stannite-type Cu2HgGeS4
functional: r2SCAN0
calculated widest band gap in the vicinity of the Fermi level: 1.950 eV
calculated HOMO-LUMO gap: 1.950 eV
observed: Cu2HgGeS4 (high-temperature orthorhombic, Pmn21): band gap = 1.6 eV

Sn2GeSiO8 (Cmm2), neutral silicon antisite on the tin site (site 2 of 2), 24-atom supercell
functional: PBE
calculated widest band gap in the vicinity of the Fermi level: 1.033 eV
calculated HOMO-LUMO gap: 1.033 eV

Bi2Sb2Se3Te3 (Cm)
functional: HSE06@PBE
calculated widest band gap in the vicinity of the Fermi level: 0.269 eV
calculated HOMO-LUMO gap: 0.269 eV

ScGaO3 (R3c)
functional: HSE06+D3(BJ)-ATM
calculated widest band gap in the vicinity of the Fermi level: 5.704 eV
calculated HOMO-LUMO gap: 5.704 eV

B1 LiCl
functional: vdW-DF
calculated widest band gap in the vicinity of the Fermi level: 6.285 eV
calculated HOMO-LUMO gap: 6.285 eV
observed: band gap = 9.3 eV (NaCl structure)

delafossite AgAlO2 (R-3m)
functional: rSCAN
calculated widest band gap in the vicinity of the Fermi level: 1.780 eV
calculated HOMO-LUMO gap: 1.780 eV
observed: optical gap = 3.6 eV (powder, diffuse reflectance)

nevskite (BiSe)
functional: PBE0
calculated widest band gap in the vicinity of the Fermi level: 0.698 eV
calculated HOMO-LUMO gap: 0.698 eV

BiSI (Pnma), neutral vacancy on the iodine sublattice, 24-atom supercell
functional: AM05
calculated widest band gap in the vicinity of the Fermi level: 1.300 eV
calculated HOMO-LUMO gap: 0.000 eV
observed: undoped BiSI (Pnma): optical gap = 1.64 eV (optical absorption)

ZnSiN2 (R3m), neutral vacancy on the zinc sublattice, 28-atom supercell
functional: LDA
remark: doubtful: the moment doesn't fit the electron count, so bands are partly filled on this k-mesh
calculated widest band gap in the vicinity of the Fermi level: 1.073 eV
calculated HOMO-LUMO gap: 0.000 eV

In2S3 (P61), gallium replacing indium (5-fold site), site fraction 1/12
functional: PBEsol
calculated widest band gap in the vicinity of the Fermi level: 1.660 eV
calculated HOMO-LUMO gap: 1.660 eV
observed: undoped In2S3 (β, I41/amd): band gap = 2.1 eV (indirect)

alpha-MgCl2
functional: PBE0@PBE
calculated widest band gap in the vicinity of the Fermi level: 7.737 eV
calculated HOMO-LUMO gap: 7.737 eV
observed: band gap = 9.2 eV

Sn2ZrPtS4Se4, neutral vacancy on the tin sublattice in a sheet, 36-atom supercell
functional: r²SCAN
calculated widest band gap in the vicinity of the Fermi level: 0.731 eV
calculated HOMO-LUMO gap: 0.731 eV

ordered In0.75Ga0.25P (P-43m)
functional: WC
calculated widest band gap in the vicinity of the Fermi level: 0.659 eV
calculated HOMO-LUMO gap: 0.659 eV
observed: In0.75Ga0.25P (P63mc): band gap = 1.6 eV (nanostructure, 10 K, photoluminescence assigned to band-to-band emission)

HgZnSSe (P3m1), nitrogen replacing selenium, site fraction 1/9
functional: MS2
calculated widest band gap in the vicinity of the Fermi level: 0.555 eV
calculated HOMO-LUMO gap: 0.000 eV

CaMg3H8 (Immm), neutral vacancy on the hydrogen sublattice (next to 1 Ca, 1 H and 2 Mg), 24-atom supercell
functional: r²SCAN
calculated widest band gap in the vicinity of the Fermi level: 2.164 eV
calculated HOMO-LUMO gap: 0.453 eV

ordered Sc0.5Al0.5N (C2/m)
functional: HSEsol
calculated widest band gap in the vicinity of the Fermi level: 1.816 eV
calculated HOMO-LUMO gap: 1.816 eV